Sc5Ge3 in #193 was studied in HSE06, where its formation energy equals -0.92 eV/atom.

FeGe2 in I4/mcm was studied in optB88-vdW (remark: in its own antiferromagnetic order), where its magnetic moment equals 0.00 μB/atom.

Experimentally, LiNO3 (R-3c) has a formation enthalpy of -482 kJ/mol (298 K). LiNO3 in #167 was studied in SCAN, where its formation energy equals -1.05 eV/atom.

Experimentally, NaBr (Fm-3m) has a refractive index of 1.6412 (at 589.3 nm). NaCl-type NaBr was studied in LDA (remark: of the electrons alone, at long wavelengths), where its refractive index equals 1.75 and its birefringence equals 0.000.